Computed values

r²SCAN gives the (001) surface of Ca2NiPdGe2 (P-4m2) (no spin) a surface energy of 0.54 J/m².
r²SCAN predicts that BaNbF7 (Pa-3) has a formation energy of -3.75 eV per atom.
r²SCAN gives a (0 0 1) slab of Ba2Au2Ge (Immm) a work function of 1.64 eV.
r²SCAN predicts that LuCoSi (P4/nmm) has a volume of 16.2 Å³ per atom.
r²SCAN predicts that a (1 0 1) slab of Ho16Ga31Sb (Cm) has an adsorption energy of whole H2 in r2SCAN of -0.24 eV.
r²SCAN predicts that V5Mn4Fe2 (P4/mmm) has a density of 6.83 g/cm³, an energy above competing phases of -1 meV/atom, a cohesive energy of 4.35 eV/atom and a states at Fermi level of 0.43 per eV per atom.
HSE predicts that BeSi4O9 (Cc) has a formation energy of -2.89 eV per atom.
r²SCAN predicts that Nb10Si6P (P-31m) (spin-restricted) has a volume of 15.9 Å³ per atom.
r2SCAN+rVV10 gives post-perovskite CaPtO3 a volume of 11.3 Å³ per atom. When it is measured, the volume is 11.40 Å³/atom (diffraction).
r2SCAN+rVV10 predicts that WSi2N4 (R3m) has a density of 6.82 g/cm³, an energy above competing phases of -74 meV/atom and a cohesive energy of 6.48 eV/atom.
r2SCAN+rVV10 gives BiIn2O3F3 (P21212) a shear modulus of 33 GPa and a Young's modulus of 91 GPa.
r2SCAN+rVV10 gives Rb2Na3InO4 (Pnnm) a volume of 17.2 Å³ per atom.
r²SCAN predicts that a (1 1 1) slab of orthorhombic Ag2SO4 has a surface energy of 0.33 J/m².
r2SCAN+U gives Cs2MnAs2O6 (P21) a magnetic moment of 0.00 μB per atom.
r²SCAN gives a (2 0 1) slab of Ca24Mg7PtO32 (C2/m) a surface energy of 0.70 J/m².
r²SCAN gives Pa2AlC (P6_3/mmc) a magnetic moment of 0.00 μB per atom.